At the HSE06 level, a neutral P-on-B antisite (next to 2 N) in B4N3P in Amm2 (64-atom cell) shows a computed max. energy gap near E_F of 1.193 eV and a computed E_gap (HOMO-LUMO) of 1.193 eV.
According to PBEsol, cadmium replacing germanium in quartz-type GeO2 (Cd doping level: 16.7%) has a computed max. energy gap near E_F of 2.417 eV and a computed E_gap (HOMO-LUMO) of 0.062 eV. In the lab, undoped GeO2 (hexagonal, quartz type, P3121) shows a band gap of 6.6 eV.
At the PBEsol level, Mn substituting for Te in TeO3 in R-3c (12.5% Mn) (remark: doubtful) shows a computed max. energy gap near E_F of 0.462 eV. Experimentally, undoped TeO3 (R-3c) has an optical gap of 3.1 eV (at an unstated temperature, by diffuse reflectance).
At the vdW-DF2 level, neutral antimony on the gallium site in Ga2AlPSb2 in No. 119 (30-atom supercell) shows a computed max. energy gap near E_F of 0.285 eV and a computed E_gap (HOMO-LUMO) of 0.285 eV.